Simulation summary

[rev-vdW-DF2] Ag3Nb (Pm-3m, no. 221) (remark: doubtful: it includes the strain energy of another functional's geometry): ΔH_f = 0.56 eV atom⁻¹
[GGA-PBEsol] AuF6I (Immm, no. 71): unit-cell parameter a = 6.179 angstrom, lattice parameter b = 6.200 angstrom, c-axis lattice parameter = 8.805 angstrom, ρ = 4.311 g/cm^3, minimum distance from Au to any other atom = 2.356 angstrom
[GGA-PBEsol] Ti3NbC2N2 (R3m), -4.5% uniaxial strain along [11-20], other dimensions held: density of states N(E) averaged over approximately E_F ± 0.2 eV = 0.342 states/eV per atom, strain energy E_s = 37.43 meV atom⁻¹, applied uniaxial stress (σ > 0 for tension) = -28.26 GPa
[r²SCAN] chalcopyrite AgGaS2 (I-42d, no. 122), (100) biaxial strain, ε = +1.6%: volume = 21.7 Å^3/atom; vs measured: unstrained AgGaS2 (I-42d): volume 21.15 Å³/atom (diffraction)
[PET-OMAD-S (machine-learned potential)] Nb4GeC3 (P63/mmc) (remark: without LO-TO splitting): highest-frequency Γ mode without LO–TO splitting = 648 cm^-1
[GGA-PBEsol] As3B2In2Sb (Fmm2, no. 42): density of states N(E) averaged over approximately E_F ± 0.2 eV = 0.100 states/eV per atom
[mBJ] BMg3N3 (P4/mmm, no. 123), (001) biaxial strain, ε = +2%: absorption edge at α = 10 μm⁻¹ = 4.391 eV, reflectance at 589 nm = 11.76 %, index of refraction at 589 nm = 2.043, k (589 nm) = 0.030, index of refraction at 193 nm = 2.321, k (193 nm) = 0.569
[MACE-MPA-0 (machine-learned potential)] CaLaZn (I4mm, no. 107), +0.8% uniaxial deformation along [100]: strain energy E_s = 0.268 meV atom⁻¹, applied uniaxial stress (σ > 0 for tension) = 0.342 GPa
[PET-MAD-S 1.6 (machine-learned potential)] Al2GaIr2PdTi3 (Amm2, no. 38): modulus of rigidity (Hill average) = 83.51 GPa, Hill Young's modulus E_H = 213.9 GPa, ν_VRH = 0.281, v_L (polycrystal) = 5.474 km/s, transverse sound velocity v_t of the polycrystalline aggregate = 3.024 km/s, θ_D from elastic constants = 403.9 K
[mBEEF] Ca2N2Ni (I4/mmm, no. 139), sheared by +1.2% between the [001] and [110] axes: total magnetic moment per atom = 0.00 Bohr magnetons per atom
[SOGGA11] CoNi2Si5Ta (Imm2, no. 44): volume = 14.4 Å^3/atom
[PBEsol+SOC] GdH3 (P63/mmc, no. 194), (0001) biaxial strain, ε = -1%: total magnetic moment per atom = 1.74 Bohr magnetons per atom
[r²SCAN] BiF3 (P63/mmc, no. 194): hole effective mass (harmonic mean over directions) = 1.667 m_0, median ħω of optical transitions = 8.250 eV
[r²SCAN] VCo3 (P63/mmc), -1.5% biaxial strain in the (0001) plane: unit-cell parameter a = 4.850 angstrom, c-axis lattice parameter = 12.09 angstrom, ρ = 9.214 g/cm^3, mean nearest-neighbour (NN) spacing = 2.405 angstrom, shortest V nearest-neighbour distance = 2.423 angstrom, maximum first-shell bond length around vanadium = 2.500 angstrom; vs measured: unstrained VCo3 (P63/mmc): a = 5.032, c = 12.27 Å (diffraction)
[GGA-PBEsol] BiCa2O6Os (R-3, no. 148), (0001) biaxial strain, ε = -3%: reflectance at 589 nm = 21.23 %, index of refraction at 589 nm = 2.573, k (589 nm) = 0.547, index of refraction at 193 nm = 1.910, k (193 nm) = 1.234
[AM05] InGa2AlP2N2 (P2), -1% uniaxial strain along [010]: density of states N(E) averaged over approximately E_F ± 0.2 eV = 0.061 states/eV per atom
[GGA-PBEsol] Fe4GaGeIr2 (P-4m2, no. 115): B_0 = 227 GPa
[MACE-MPA-0+D3(BJ) (machine-learned potential)] Mg6S2SeTe3 (P31m, no. 157), (0001) biaxial strain, ε = -0.5%: volume = 28.1 Å^3/atom
[GGA-PBEsol] AlAuTa2 (I4/mmm, no. 139): volume = 16.5 Å^3/atom
[DFT-LDA] Cd2PbSeTe2 (P3m1, no. 156) (remark: doubtful: it includes the strain energy of another functional's geometry): ΔH_f = -0.27 eV atom⁻¹
[HSE] AlCo2Nb2 (Immm, no. 71): volume = 14.1 Å^3/atom
[rVV10] C8H14O4 (P1, no. 1), (010) biaxial strain, ε = -0.5% (remark: doubtful: the cell may not be fully relaxed): out-of-plane strain ε_⊥ for the (010) orientation = 0.476 %
[GGA-PBEsol] AsSb2Te (R-3m, no. 166), fixed Bi2AsTe cell (remark: doubtful): density of states N(E) averaged over approximately E_F ± 0.2 eV = 0.638 states/eV per atom, mean carrier speed at the Fermi energy = 9.071 10⁵ m/s
[BLYP] HfMn2P2 (I4/mmm, no. 139): density of states N(E) averaged over approximately E_F ± 0.2 eV = 0.712 states/eV per atom
[PBEsol+DMFT] Co3Mn (P63/mmc, no. 194), (0001) biaxial strain, ε = -2%: highest long-lived on-site d-electron moment in the paramagnetic (PM) phase = 1.026 μ_B, maximum short-time (τ = 0) d-shell moment = 2.273 μ_B, quasiparticle mass renormalization = 1.808
[optB88-vdW] Al3In2P2Sb3 (Cm, no. 8), fixed Al3In2As2Sb3 cell: effective mass of electrons = 0.06 m_0
[r²SCAN] BaO6PbTi2 (Pmm2, no. 25) (remark: doubtful): effective mass of electrons = 0.76 m_0
[GGA-PBEsol] Hf6PtSn (P-3, no. 147), (0001) biaxial strain, ε = +4.5%: volume = 20.9 Å^3/atom
[WC] Mo2Ni2W (I4mm, no. 107): density of states N(E) averaged over approximately E_F ± 0.2 eV = 0.367 states/eV per atom
[r²SCAN] SnTi3 (Pmmn, no. 59): volume = 17.9 Å^3/atom
[PET-OMat-S (machine-learned potential)] RuCu8 (I4/mmm): modulus of rigidity (Hill average) = 49.31 GPa, Hill Young's modulus E_H = 133.7 GPa, elastic stiffness c11 = 233.5 GPa, elastic stiffness c12 = 87.84 GPa, elastic stiffness c13 = 141.6 GPa, elastic stiffness c33 = 175.8 GPa
[PET-OMAD-S (machine-learned potential)] CrO12W3 (Cm, no. 8): volume = 13.6 Å^3/atom